Benchmark for MgCo2 (P63/mmc)

Lattice constant a: calculated: DFT (PBEsol) 4.745 Å | expt.: 4.859 Å (C14)
Lattice constant c: calculated: DFT (PBEsol) 7.752 Å | expt.: 7.941 Å (powder X-ray diffraction); 7.954 Å (C14); 7.92 Å (MgZn2 type (C14))